Q: What does optB88-vdW give for hexagonal Au2Ag (space group No. 194) (remark: doubtful: it includes the strain energy of another functional's geometry)?
A: The formation energy is 0.05 eV/atom.

Task: estimate the LDA result for monoclinic HfTiNb2N4 (space group No. 10) (remark: doubtful: it includes the strain energy of another functional's geometry).
Answer: formation energy -2.03 eV/atom

Q: What does MACE-MPA-0 (machine-learned potential) give for cubic pyrochlore Y2Ge2O7?
A: The formation energy is -2.76 eV/atom.

Q: What does optB86b-vdW give for monoclinic GeSi2C3 (space group No. 12) (remark: doubtful: it includes the strain energy of another functional's geometry)?
A: The formation energy is 0.51 eV/atom.

Q: What does r2SCAN give for Rb2Y2S3O (space group Pm)?
A: The formation energy is -2.32 eV/atom.

Task: estimate the PBE+U result for monoclinic LiVF6 (space group No. 14).
Answer: formation energy -2.99 eV/atom

Task: estimate the optB88-vdW result for Sr2TiSnO6 (space group I4/m).
Answer: formation energy -3.05 eV/atom

Task: estimate the PBE+D2 result for AlB5N6 (space group Amm2) (remark: doubtful: it includes the strain energy of another functional's geometry).
Answer: formation energy -1.01 eV/atom

Q: What does rev-vdW-DF2 give for trigonal Sn3Se4Te2 (space group No. 164)?
A: The formation energy is -0.24 eV/atom.

Task: estimate the r2SCAN result for tetragonal Hf3WO8 (space group No. 115) (remark: doubtful: it includes the strain energy of another functional's geometry).
Answer: formation energy -3.27 eV/atom

Q: What does PBE give for orthorhombic PbTiO2Se (space group No. 25) (remark: doubtful: it includes the strain energy of another functional's geometry)?
A: The formation energy is -1.68 eV/atom.

Q: What does PBE give for B19 MoIr (remark: doubtful: it includes the strain energy of another functional's geometry)?
A: The formation energy is -0.32 eV/atom.

Task: estimate the LDA result for Mg2Cd3STe4 (space group Cm) (remark: doubtful: it includes the strain energy of another functional's geometry).
Answer: formation energy -0.58 eV/atom

Q: What does PET-OMat-S (machine-learned potential) give for monoclinic Sc7InN8 (space group No. 10)?
A: The formation energy is -1.68 eV/atom.

Task: estimate the PBEsol result for corundum-type In2O3 (space group R-3c).
Answer: formation energy -1.66 eV/atom
As measured, In2O3 (R-3c) has a formation enthalpy of -1.9193 eV/atom (α, 298 K).

Q: What does PBE give for trigonal PtNi3Si2 (space group No. 164)?
A: The formation energy is -0.51 eV/atom.

Task: estimate the PET-OMAD-S (machine-learned potential) result for rhombohedral Mg5Ag (space group No. 155).
Answer: formation energy -0.06 eV/atom

Q: What does LDA give for LiCaAlP2 (space group Pmmm)?
A: The formation energy is -0.29 eV/atom.

Task: estimate the PET-OMat-S (machine-learned potential) result for rhombohedral In5P2Sb3 (space group No. 160).
Answer: formation energy -0.11 eV/atom

Task: estimate the PBEsol result for monoclinic NiWO4 (space group No. 13) (FM).
Answer: formation energy -1.73 eV/atom
Measurements on NiWO4 (P2/c) find a formation enthalpy of -1130 kJ/mol (298 K, Kubaschewski's thermochemical tables).

Q: What does PBE give for SnWTe8 (space group P422)?
A: The formation energy is 0.05 eV/atom.

Task: estimate the PBEsol result for rhombohedral Li2HfWO6 (space group No. 146) (remark: doubtful: it includes the strain energy of another functional's geometry).
Answer: formation energy -2.66 eV/atom

Task: estimate the PBE result for InGaSeTe (space group P42/mcm).
Answer: formation energy -0.39 eV/atom

Q: What does PET-OMAD-S (machine-learned potential) give for ScAg2 (space group I4/mmm)?
A: The formation energy is -0.33 eV/atom.

Task: estimate the PET-OMAD-S+D3(BJ) (machine-learned potential) result for hexagonal Ga2SeS (space group No. 187) (P-6m2-ordered, unlike-pair fraction 0%).
Answer: formation energy -0.62 eV/atom

Task: estimate the SevenNet-l3i5 (machine-learned potential) result for orthorhombic InNa7O4 (space group No. 65).
Answer: formation energy -0.99 eV/atom

Task: estimate the LAK result for monoclinic YInGaAs3 (space group No. 12) (remark: doubtful: it includes the strain energy of another functional's geometry).
Answer: formation energy -0.37 eV/atom

Task: estimate the r2SCAN+rVV10 result for monoclinic TaW3S2Se6 (space group No. 6) (remark: doubtful: it includes the strain energy of another functional's geometry).
Answer: formation energy -0.74 eV/atom

Task: estimate the PBEsol result for CoNi2Cu (space group R3m).
Answer: formation energy 0.04 eV/atom

Q: What does PBEsol give for TaVS5 (space group I4mm)?
A: The formation energy is -0.42 eV/atom.

Q: What does PBE+U give for SnVOF5 (space group C2/m)?
A: The formation energy is -2.78 eV/atom.

Q: What does PBE give for orthorhombic InGa2P3 (space group No. 44)?
A: The formation energy is -0.35 eV/atom.